Computed values

Q: What does r2SCAN+U give for CrTi2O5 [C2/m]?
A: The atomic volume is 11.4 Å³ per atom.
Measurements on CrTi2O5 (C2/c) find a volume of 10.37 Å³/atom (diffraction).

Task: estimate the GGA-PBE result for anatase HfO$_2$.
Answer: atomic volume 14.3 Å³ per atom
As measured, HfO2 (P21/c) has a volume of 11.53 Å³/atom (diffraction).

Q: What does r2SCAN0 give for alpha-NaAlO$_2$?
A: The atomic volume is 9.2 Å³ per atom.

Q: What does r²SCAN give for Li$_2$Pd$_5$F$_{12}$ [Immm]?
A: The atomic volume is 13.4 Å³ per atom.

Task: estimate the GGA-PBE result for LiLuRh [Pnma].
Answer: atomic volume 18.3 Å³ per atom

Task: estimate the r²SCAN result for LiB$_3$C [P4/mbm].
Answer: atomic volume 8.8 Å³ per atom

Task: estimate the r²SCAN result for Ti$_2$FeCu$_2$ [I4/mmm].
Answer: atomic volume 13.2 Å³ per atom

Q: What does GGA-PBE give for MgTiNi$_2$Sb$_2$ [I$\bar{4}$2d]?
A: The atomic volume is 18.1 Å³ per atom.

Q: What does r2SCAN+D4 give for SbPO2Cl6 [C2/m]?
A: The atomic volume is 25.5 Å³ per atom.

Q: What does r2SCAN+U give for CaZr(BO$_3$)$_2$ [R$\bar{3}$]?
A: The atomic volume is 11.3 Å³ per atom.

Q: What does HSEsol give for Ra2SnBr3Cl3 [P31m]?
A: The atomic volume is 30.8 Å³ per atom.

Q: What does r²SCAN give for Zr$_6$InPb [Fm$\bar{3}$m]?
A: The atomic volume is 22.5 Å³ per atom.

Task: estimate the r2SCAN+rVV10 result for Sr$_3$Bi$_2$Te$_3$ [Pmn2$_1$].
Answer: atomic volume 36.8 Å³ per atom

Task: estimate the r2SCAN+U result for CsCr$_2$F$_{11}$ [I222].
Answer: atomic volume 16.9 Å³ per atom

Task: estimate the r2SCAN+rVV10 result for K$_2$CrBr$_4$ [Cmce].
Answer: atomic volume 31.4 Å³ per atom

Q: What does HSEsol give for NaSrBi [P$\bar{6}$2m]?
A: The atomic volume is 32.5 Å³ per atom.